Calculations on SrI2 [Pnma] with r2SCAN+rVV10 yield a V/N of 45.9 Å³ per atom. Measurements on it find a volume of 42.38 Å³/atom (diffraction). Calculations on V2ZnC MAX phase with GGA-PBE yield a V/N of 12.0 Å³ per atom.